First-principles data

compound; symmetry; method; remark; result; measured
HgWO4; C2/c; HSE06; -; V/N 14.0 Å^3/atom; volume = 13.47 Å³/atom (295 K, diffraction)
PH4Cl; F-43m, cubic; vdW-DF2; -; E_f -0.25 eV per atom; PH4Cl (phase not stated): formation enthalpy = -145.2 kJ/mol (298.15 K)
BeCo4Fe3; Im-3m, cubic; PBE; -; "maximum on-site magnetic moment 2.70 Bohr magnetons; saturation magnetization 1.83 T; unsigned degree of spin polarisation at E_F 14 %; min(E_non-FM) − E_FM 141 meV per magnetic atom"; -
NbMgO3; P-1, triclinic; r2SCAN; -; net magnetic moment μ 0.00 Bohr magnetons per atom; -
HfLi2TeO6; R3, rhombohedral; r²SCAN+D3; -; V/N 10.4 Å^3/atom; -
HgTl2Se2; C2/m, monoclinic; r²SCAN+rVV10; -; net magnetic moment μ 0.00 Bohr magnetons per atom; -
InLi2IO6; R3, rhombohedral; PBE; -; "ρ_calc 4.82 g cm⁻³; energy of cohesion 3.73 eV per atom"; -
orthorhombic antimony selenide; Pnma, orthorhombic; r²SCAN+rVV10; -; V/N 27.8 Å^3/atom; volume = 26.92 Å³/atom (diffraction)
VAlBO4; Pnma, orthorhombic; a learned potential, on a structure that the potential relaxed and DFT didn't; -; "volume after relaxation with a machine-learning interatomic potential instead of DFT 8.47 Å^3/atom; E_f (MLIP energy and geometry, not DFT-relaxed) -2.839 eV per atom; ΔE_MLIP vs. competing phases (MLIP-relaxed, not DFT-relaxed) 43 meV atom⁻¹"; -
HgCeRbSe3; Cmcm, orthorhombic; r²SCAN+rVV10; -; net magnetic moment μ 0.00 Bohr magnetons per atom; -
CdAu2O4; I41/a; r²SCAN+rVV10; -; net magnetic moment μ 0.00 Bohr magnetons per atom; -
As3S6I; P-1; r²SCAN+D4; -; V/N 28.2 Å^3/atom; -
PtLuP; P-6m2, hexagonal; r2SCAN; -; V/N 18.2 Å^3/atom; -
Y2CoAl4Si2; I4/mmm; r2SCAN; -; "ρ_calc 4.13 g cm⁻³; signed distance to the hull of all other phases (positive above) -40 meV atom⁻¹; energy of cohesion 4.71 eV per atom; D(E_F) 0.22 per eV per atom"; -
AuRbSe2; P2/m, monoclinic; r²SCAN+rVV10; -; E_f -0.67 eV per atom; -
NiLaSiH; I4_1md, tetragonal; PBE; -; net magnetic moment μ 0.00 Bohr magnetons per atom; -
rubidium oxide (Rb2O); I4_1/amd, tetragonal; r²SCAN+rVV10; -; net magnetic moment μ 0.00 Bohr magnetons per atom; -
rhombohedral antimony telluride; -; r²SCAN+rVV10; -; bulk modulus K 31 GPa; bulk modulus = 36.1 GPa (alpha, rhombohedral, powder, equation of state from earlier experiments)
Yb2Ni12P7; P-6; r2SCAN; -; net magnetic moment μ 0.00 Bohr magnetons per atom; -
NiNaRb2F6; I4/mmm, tetragonal; r²SCAN+U; the magnetic order is undecided; net magnetic moment μ 0.10 Bohr magnetons per atom; -
TiCu3NaS4; P-43m, cubic; r2SCAN; -; calculated bandgap energy 1.82 eV; -
SnMgLa; Pnma, orthorhombic; r2SCAN; -; "ρ_calc 5.49 g cm⁻³; energy of cohesion 3.66 eV per atom"; -
Mn2Rh4AlSi; R-3m; r2SCAN; -; V/N 13.3 Å^3/atom; -
LiHfPtZn; F-43m; r2SCAN; -; V/N 15.6 Å^3/atom; -